{"formula": "TiNb₂CN₂", "sg": "I4mm, No. 107", "case": "neutral N interstitial, 30 atoms per supercell", "xc": "PW91", "density of electronic states g(E) within roughly 0.4 eV on either side of the Fermi level [states/eV per atom]": 0.394}
{"formula": "Zr5C2N3", "sg": "C2/m", "xc": "r2SCAN", "calculated VBM–CBM gap [eV]": 0.00}
{"formula": "HfPtSe₃Te", "sg": "Pm, No. 6", "case": "nanosheet, 2L", "xc": "r2SCAN+D3(BJ)", "density of electronic states g(E) within roughly 0.2 eV on either side of the Fermi level [states/eV per atom]": 0.151}
{"formula": "HfCoNiSi₂", "sg": "I4̄m2, No. 119", "xc": "PET-OMat-S (machine-learned potential)", "arithmetic mean of the Voigt and Reuss shear moduli [GPa]": 81.24, "polycrystalline Young's modulus (Hill) [GPa]": 211.6, "single-crystal elastic constant C11 [GPa]": 252.2, "single-crystal elastic constant C12 [GPa]": 124.2, "single-crystal elastic constant C13 [GPa]": 146.1, "single-crystal elastic constant C33 [GPa]": 275.7}
{"formula": "Hf₃TiO₈", "sg": "Fmm2, No. 42", "case": "substitutional La on the Hf site (8-fold site), 1 out of 6", "xc": "PBE", "max. atomic spin moment ms [Bohr magnetons]": 0.196}
{"formula": "W₂Mo(001) slab", "sg": "Fmmm, No. 69", "case": "film thickness 13.4 Å", "xc": "PBE", "remark": "doubtful: it includes the strain energy of another functional's geometry", "γ_surf [J/m²]": 3.15}
{"formula": "indium monotelluride", "sg": "R3m, No. 160", "xc": "PBE+D3(BJ)", "lattice parameter a [angstrom]": 4.324, "length of lattice vector c [angstrom]": 26.07, "D_calc [g cm⁻³]": 5.722, "average nearest-neighbor distance [angstrom]": 2.825, "average layer-to-layer distance [angstrom]": 8.690, "expt.": "InTe (tetragonal, I4/mcm): density 6.29 g/cm³"}
{"formula": "C₃Si₃N₈", "sg": "Pm, No. 6", "xc": "PBEsol", "volume [Å³ per atom]": 8.3}
{"formula": "tetragonal BaTiO3", "sg": "P4mm", "case": "under -2.4% of biaxial strain in the (001) plane", "xc": "PBE", "lattice parameter a [angstrom]": 3.900, "length of lattice vector c [angstrom]": 4.424, "expt.": "unstrained BaTiO3 (tetragonal, P4mm): a = 3.98, c = 4.03 Å"}
{"formula": "AgTlTe(010) slab", "sg": "Pnma, No. 62", "case": "film thickness 9.9 Å", "xc": "LDA", "remark": "doubtful: it includes the strain energy of another functional's geometry", "γ_surf [J/m²]": 0.39}
{"formula": "Ge₃Si₇", "sg": "Cm, No. 8", "case": "substitutional As on the Si site (site 5 of 7), 1 out of 21", "xc": "PBE", "remark": "doubtful: it includes the strain energy of another functional's geometry", "ΔE_sub [eV]": 0.58}
{"formula": "WMo", "sg": "P21/m", "case": "(001) surface, 20.7 Å film", "xc": "EAM (force field)", "γ_surf [J/m²]": 2.49}
{"formula": "rocksalt rubidium hydride(110) slab", "case": "film thickness 12.6 Å", "xc": "r2SCAN+rVV10", "VBM depth below vacuum [eV]": 3.32}
{"formula": "GeSi2", "sg": "Cm", "case": "neutral Si-on-Ge antisite (site 3 of 4), 36-atom cell, Ge-rich", "xc": "PET-OMAD-S (machine-learned potential)", "defect formation enthalpy ΔHf [eV]": -0.05}
{"formula": "LiAg", "sg": "R-3m", "case": "(10-10) surface, 5.9 Å film", "xc": "PBE", "E_vac − EF [eV]": 3.63}
{"formula": "GeSi₅", "sg": "P3m1, No. 156", "case": "neutral Ge interstitial, 36 atoms per supercell", "xc": "PBEsol", "calculated energy gap between occupied and unoccupied states [eV]": 0.000}
{"formula": "half-Heusler LuNiSb(110) slab", "case": "film thickness 6.6 Å", "xc": "PBEsol", "γ_surf [J/m²]": 1.53}
{"formula": "BaSr₂Sn₃O₉", "sg": "P3̄m1, No. 164", "xc": "MACE-MPA-0 (machine-learned potential)", "volume [Å³ per atom]": 14.1}
{"formula": "Mo₃ReS₆Se₂", "sg": "Cm, No. 8", "case": "substitutional Cl on the S site (site 1 of 6), Cl doping level: 16.7%", "xc": "LDA", "density of electronic states g(E) within roughly 0.4 eV on either side of the Fermi level [states/eV per atom]": 0.200}
{"formula": "HfSnO₄(010) slab", "sg": "Pnc2, No. 30", "case": "film thickness 9.8 Å", "xc": "HSEsol", "VBM depth below vacuum [eV]": 8.81}
{"formula": "TaNbO₅(010) slab", "sg": "P2₁/m, No. 11", "case": "film thickness 3.9 Å", "xc": "HSE06@PBE", "calculated VBM–CBM gap [eV]": 4.69}
{"formula": "strontium titanate", "sg": "R3m, No. 160", "case": "neutral vacant O site, 35 atoms per supercell", "xc": "LDA", "calculated largest Eg near the Fermi energy [eV]": 2.103, "calculated energy gap between occupied and unoccupied states [eV]": 0.000, "expt.": "undoped SrTiO3 (Pm-3m): band gap 3.2 eV (powder, photoelectrochemical photocurrent spectrum)"}
{"formula": "TaMoS2Se2", "sg": "P3m1", "case": "N substituting for S (next to 3 Ta), 1 in 8", "xc": "PBE+D3(BJ)", "remark": "doubtful", "density of electronic states g(E) within roughly 0.4 eV on either side of the Fermi level [states/eV per atom]": 0.340}
{"formula": "Ag2CuSn", "sg": "P21/m", "xc": "PBEsol+D3(BJ)", "remark": "doubtful: it includes the strain energy of another functional's geometry", "enthalpy of formation [eV/atom]": 0.02}